## CuCd2InS4 (space group No. 121)
PBEsol results
atomic volume: 22.6 Å^3/atom

## CaSnSiO5 (space group No. 15)
r2SCAN results
atomic volume: 12.2 Å^3/atom
experiment: volume 12.13 Å³/atom (300 K, diffraction)

## ZrCo3B2 (space group No. 191)
r2SCAN+rVV10 results
atomic volume: 10.1 Å^3/atom
experiment: volume 10.39 Å³/atom (diffraction)

## 9R-BaGeO3
HSE06 results
atomic volume: 13.0 Å^3/atom

## PbPr2Se4 (space group No. 122)
HSE06 results
atomic volume: 26.5 Å^3/atom

## AgCdGaTe3 (space group No. 122)
r2SCAN+rVV10 results
atomic volume: 31.6 Å^3/atom

## MnTiO3-II
r2SCAN+U results
atomic volume: 10.8 Å^3/atom
experiment: MnTiO3 (R-3): volume 10.89 Å³/atom (diffraction)

## cubic ZrB
r2SCAN results
atomic volume: 14.8 Å^3/atom

## Tm2TeO6 (space group No. 136)
r2SCAN results
atomic volume: 13.1 Å^3/atom

## Cd5Al2Te8 (space group I-4m2)
HSE06 results
atomic volume: 34.0 Å^3/atom

## BiAlTeO6 (space group P312)
r2SCAN+rVV10 results
atomic volume: 12.3 Å^3/atom

## rock-salt PbTe (space group No. 225)
rev-vdW-DF2 results
atomic volume: 34.6 Å^3/atom
experiment: volume 33.73 Å³/atom (diffraction)